revPBE run on EuAuSb (No. 194) finished: magnetic moment = 2.3 μ_B/atom; vs experiment: saturation moment per atom 2.273 μB (single crystal, in a saturating field, in the basal plane, Isothermal magnetization at 2 K)